Calculated properties

1. hexagonal close-packed La: SevenNet-l3i5 (machine-learned potential) compression modulus 28 GPa; vs observed: La (4-layer polytype, P63/mmc): bulk modulus 27.9 GPa (CRC handbook value)
2. Hf3NbC2Si2 (space group P3m1), +1.5% uniaxial strain along [1-100]: GGA-PBEsol volume 14.9 Å3/atom